Simulation summary

Compound	Space group	Case	Theory	Remark	Result	experiment
wolframite InTaO4	-	-	optB88-vdW	-	lattice constant a 4.865 Å; lattice constant b 5.850 Å; lattice constant c 5.206 Å; cell angle β 91.28 degrees	a = 4.826, b = 5.775, c = 5.155 Å (wolframite, powder XRD, on the paper's own axes)
olivine-type Mg2GeSe4	-	-	B3LYP	-	theoretical band gap 2.75 eV	band gap 2.02 eV (orthorhombic, single crystal)
smithsonite (ZnCO3)	R-3c	-	r2SCAN0	-	bulk modulus 142 GPa	bulk modulus 124 GPa (compression equation of state)
BeBr2	Ibam	-	PET-OMat (a learned potential that was trained on PBE), at its own relaxed structure and not DFT's	-	formation energy -1.06 eV/atom	formation enthalpy -88.4 kcal/mol (298 K)
hcp CrH	-	-	PBE+D3	-	bulk modulus 267 GPa	bulk modulus 248 GPa (298 K, DAC XRD compression)
cristobalite-like BPO4	-	-	r2SCAN+D4	-	volume 10.3 Å³/atom	volume 10.38 Å³/atom (diffraction)
BaGd2CuO5	Pnma	-	PBE	of the electrons alone, at long wavelengths	refractive index 2.59; birefringence 0.476	-
rock salt PbSe	Fm-3m	-	RPBE	negative for an imaginary frequency, though too near zero to be told from a real one; without LO-TO splitting	highest zone-center phonon frequency -18 cm-1	zone-centre TO phonon 44 cm⁻¹ (300 K)
Heusler Ni2TiGa	Fm-3m	-	r2SCAN0	-	volume 12.2 Å³/atom	volume 12.71 Å³/atom (diffraction)
monoclinic P2Se5	P2_1/c	r2SCAN+rVV10 optimized structure	LC-ωPBE	-	theoretical least direct gap 6.86 eV	-
cubic ZrO2	Fm-3m	-	LDA	-	TO phonon at Γ 264 cm⁻¹	zone-centre TO phonon 354 cm⁻¹ (fluorite)
chalcopyrite CuGaTe2	I-42d	-	vdW-DF3-opt2	-	formation energy -0.24 eV/atom	formation enthalpy -168.2 kJ/mol, or -0.4358 eV/atom
rhombohedral perovskite PrAlO3	-	-	PBEsol	-	isotropic shear modulus 114 GPa; isotropic Young's modulus 288 GPa; isotropic Poisson's ratio 0.259; elastic constant C11 353 GPa; elastic constant C12 140 GPa; elastic constant C13 103 GPa	-
tetragonal Ca2ZnSi2O7	P-42_1m	-	revPBE+D3	-	volume 12.8 Å³/atom	volume 12.80 Å³/atom (diffraction)
alpha-Ta2C	P-3m1	-	HSEsol	-	volume 13.5 Å³/atom	volume 13.77 Å³/atom (293 K, diffraction)
Cr2SiO4	Fddd	-	BEEF-vdW	-	spin moment of Cr 2.86 μB	-